Simulation summary

r²SCAN predicts that a LaP7(011) slab (P21/c, no. 14) (terminated by P (out of LaP2), with a half-occupied layer of P, 2 P, LaP (out of LaP2) and 2 P beneath, from the bulk band edges) has a valence band maximum below the vacuum level of 5.39 eV. HSE06 predicts that a Ca3Si8P14(010) slab (P21/c, no. 14) (Ca-terminated, with P beneath, from the bulk band edges) has a valence band maximum below the vacuum level of 4.25 eV. HSE06 gives a MoVFeO7(100) slab (P-1, no. 2) (O-terminated, with O and Fe beneath, from the bulk band edges) a valence band maximum below the vacuum level of 8.79 eV. HSE06 predicts that a GaFeCaO4(001) slab (Cmcm, no. 63) (terminated by a half-occupied layer of CaO2, with FeGaO2, CaO2, FeGaO2, CaO2, FeGaO2, CaO2 and FeGaO2 beneath, from the bulk band edges) has a valence band maximum below the vacuum level of 5.31 eV. HSE06 gives the (111) surface of TaRuAs (F-43m) (ending in Ta over Ru, from the bulk band edges) a valence band maximum below the vacuum level of 4.28 eV. HSE06 gives a HgAg2GeTe2Se2(110) slab (C2, no. 5) (terminated by a half-occupied layer of Hg, with Te beneath, from the bulk band edges) a valence band maximum below the vacuum level of 5.41 eV. r²SCAN predicts that a EuAl3B4O12(110) slab (C2, no. 5) (O-terminated, with O, B and EuO beneath, from the bulk band edges) has a valence band maximum below the vacuum level of 7.12 eV. HSE06 gives an orthorhombic W3Y2O12(011) slab (terminated by O (out of 3 O), with O, WO, O, O, O, 2 O (out of 3 O) and O beneath, from the bulk band edges) a valence band maximum below the vacuum level of 9.53 eV. HSE06 predicts that the (101) surface of tetragonal CsAuI3 perovskite (I4/mmm) (ending in half a plane of Cs over I, from the bulk band edges) has a valence band maximum below the vacuum level of 5.71 eV. HSE06 gives a CuI2O6(100) slab (P21/m, no. 11) (O-terminated, with I and 4 O beneath, from the bulk band edges) a valence band maximum below the vacuum level of 8.35 eV. r2SCAN+rVV10 predicts that a Ca2Sr2SbAsO(210) slab (I4mm, no. 107) (Ca2Sr2SbAsO-terminated, with Ca2Sr2SbAsO beneath, from the bulk band edges) has a valence band maximum below the vacuum level of 3.50 eV. r²SCAN gives the (0001) surface of CaPdTeO6 (P-31c) (ending in half a plane of Ca over 3 O, from the bulk band edges) a valence band maximum below the vacuum level of 5.01 eV. r²SCAN predicts that a Ga2AuCuO4(10-10) slab (P-6m2, no. 187) (CuO2-terminated, with 2 Ga beneath, from the bulk band edges) has a valence band maximum below the vacuum level of 5.12 eV. HSE06 predicts that the (11-1) surface of Pb3(PO4)2 (C2/c) (ending in O over PbO3, from the bulk band edges) has a valence band maximum below the vacuum level of 7.50 eV. HSE06 predicts that the (011) surface of SrSnO3 (Imma) (ending in Sr over 2 O, from the bulk band edges) has a valence band maximum below the vacuum level of 5.87 eV. Experimentally, SrSnO3 (Pnma) has an ionisation energy of 8.024 eV (film, 11 nm, in situ UPS). r2SCAN+U gives a SrCoC2O6(10-2) slab (P-1, no. 2) (O-terminated, with O and SrCoC2O2 beneath, from the bulk band edges) a valence band maximum below the vacuum level of 5.89 eV.